First-principles data

Q: What does PBE give for NiAs-type titanium(II) sulfide (under uniaxial strain of +0.5% in the [0001] direction)?
A: The mean strain normal to the load axis is -0.164 %.

Q: What does GW (G₀W₀@PBEsol) give for AlBN$_2$ (space group P3m1) ((0001) biaxial strain, ε = -3%)?
A: The calculated min. direct gap is 6.619 eV.

Q: What does HSEsol give for YCuCl$_4$ (space group P2/m)?
A: The calculated min. direct gap is 2.881 eV.

Task: estimate the PET-OMAD-S (machine-learned potential) result for TiSiC$_2$ (space group R3m) (under uniaxial strain of +1.2% in the [0001] direction).
Answer: strain energy E$_s$ 1.689 meV atom⁻¹ and tension-positive uniaxial stress 3.735 GPa

Q: What does PBEsol give for MnFe2Co (space group Cmmm) (+1.5% biaxial strain in the (100) plane)?
A: The d$_{max}$ from Fe to its first coordination shell is 2.431 angstrom and the lattice strain Δd/d$_0$ of the (100) planes is -1.597 %.

Task: estimate the rev-vdW-DF2 result for a sheet of SnS2.
Answer: electron effective mass m* 0.38 m0

Q: What does HSE06 give for LiAsSe2 (space group Cc)?
A: The calculated min. direct gap is 0.888 eV.
When it is measured, the band gap is 1.11 eV (powder).

Q: What does PET-OMat-S (machine-learned potential) give for rock-salt silicon carbide (space group Fm$\bar{3}$m) (under uniaxial strain of +1.2% in the [111] direction)?
A: The strain energy E$_s$ is 2.947 meV atom⁻¹ and the tension-positive uniaxial stress is 9.207 GPa.